Au2LaSi2 (space group No. 139), -0.5% (001) biaxial strain | DFT-PBEsol | mean atomic volume 18.9 Å³ per atom [measured: unstrained Au2LaSi2 (I4/mmm): volume 19.15 Å³/atom (diffraction)]
Ti2WMoC4 (space group C2/m), +2% biaxial strain in the (001) plane | PET-MAD-S 1.6 (machine-learned potential) | mean atomic volume 10.5 Å³ per atom